First-principles data

NaMnO2 (P2/c)
functional: GGA-PBEsol
net moment: 0.00 μB per atom

LaScF6 (P-3m1)
functional: GGA-PBEsol
theoretical smallest direct gap: 5.236 eV

SnGeSb2Te5 (Cm), +2% biaxial strain in the (010) plane, other dimensions held
functional: PET-OMat-S (machine-learned potential)
energy relative to the unstrained cell: 4.548 meV/atom
mean in-plane stress, positive in tension: 0.993 GPa

HfVO4 (Pc), no spin
functional: LDA
remark: doubtful
density of states within about 0.4 eV of the Fermi level: 0.575 states/eV per atom

CdCl2-type NiCl2 (R-3m)
functional: LDA
theoretical band gap: 0.63 eV
observed: band gap = 4.7 eV

Al4Te2SeS (P3m1)
functional: PBE+D3(BJ)
volume: 26.5 Å³ per atom

Mg2Cd2SeTe3 (R3m)
functional: GGA-PBE
volume: 33.6 Å³ per atom

GeSc2Se2Te2, sheet
functional: PET-OMat-S (machine-learned potential)
energy of formation: -1.08 eV per atom

BiRuFe2O6 (R3)
functional: GGA-PBEsol
net moment: 0.10 μB per atom

TiReSe4 (P-6m2), on the lattice of WReSe4
functional: PBE+D3(BJ)
density of states within about 0.2 eV of the Fermi level: 0.748 states/eV per atom
spin polarisation near the Fermi level: 19.64 %
largest spin moment on one atom: 0.380 μB

IrCoNi2Si4 (Pm), +1.5% biaxial strain in the (001) plane
functional: MACE-MPA-0 (machine-learned potential)
volume: 12.9 Å³ per atom

ilmenite-type LiNbO3 (R-3), -0.75% biaxial strain in the (0001) plane
functional: HSE06@PBE
theoretical smallest direct gap: 5.930 eV
observed: unstrained LiNbO3 (R3c): smallest direct gap = 3.8 eV (single crystal, optical absorption)

LiCs3BrICl2 (P4/mmm)
functional: GGA-PBEsol
mean electron mass: 0.50 electron masses

TaRe2S5Se, sheet, -1.2% uniaxial strain in its plane, at right angles to a shortest lattice vector
functional: GGA-PBE
energy relative to the unstrained cell: 1.320 meV/atom
uniaxial stress, positive in tension: -1.076 N/m

WMo2ReS8 (P3m1), +1% biaxial strain in the (0001) plane, other dimensions held
functional: PBE+D3(BJ)
density of states within about 0.4 eV of the Fermi level: 0.264 states/eV per atom
spin polarisation near the Fermi level: 15.92 %
largest spin moment on one atom: 0.345 μB
energy relative to the unstrained cell: 1.570 meV/atom
mean in-plane stress, positive in tension: 2.035 GPa

InVO2S2 (Cmmm), on the lattice of InTaO2S2
functional: LAK
density of states within about 0.2 eV of the Fermi level: 0.363 states/eV per atom

GaAl5As6 (Pmm2)
functional: vdW-DF-C09
theoretical band gap: 1.47 eV

CuFeC2O6 (R-3), -0.75% biaxial strain in the (0001) plane
functional: PBE+D2
largest spin moment on one atom: 3.687 μB

ScAlIn2N4 (P2/m), +2% biaxial strain in the (001) plane, other dimensions held
functional: GGA-PBE
remark: without LO-TO splitting
top optical phonon: 582 cm⁻¹

β-CsCl
functional: GGA-PBEsol
static permittivity: 6.0
observed: CsCl (Pm-3m): static permittivity = 7.2 (infrared reflectivity oscillator fit)

rocksalt LiCl (Fm-3m)
functional: PET-MAD-S 1.6 (machine-learned potential)
volume: 16.8 Å³ per atom
observed: volume = 17.00 Å³/atom (diffraction)

hcp Sn (P63/mmc), started as hcp
functional: WC
volume: 26.2 Å³ per atom
observed: Sn (I41/amd): volume = 27.05 Å³/atom (diffraction)

Co3Au3Sn2 (P-6m2)
functional: PW91
density of states within about 0.2 eV of the Fermi level: 1.039 states/eV per atom
spin polarisation near the Fermi level: -57.74 %
largest spin moment on one atom: 1.145 μB

CdZnSi2Se6 (R3)
functional: GGA-PBEsol
theoretical smallest direct gap: 0.582 eV